First-principles data

[DFT-PBEsol] SnZn3SeTe3 (space group R3m): volume = 25.7 A^3/atom
[PBEsol+D3(BJ)] monoclinic In2TeS4 (space group #12), -2.25% biaxial strain parallel to (001) (remark: doubtful: it relaxed to a cell whose proportions differ from the given one's by over 8%): volume = 22.8 A^3/atom
[TM] cubic lithium orthoantimonate (Li3SbO4) (space group #218): volume = 10.8 A^3/atom [experiment: Li3SbO4 (P2/c): volume 9.49 Å³/atom (293 K, diffraction)]
[DFT-HSE06] orthorhombic ZnCs2Cl2F3 (space group #65): volume = 23.7 A^3/atom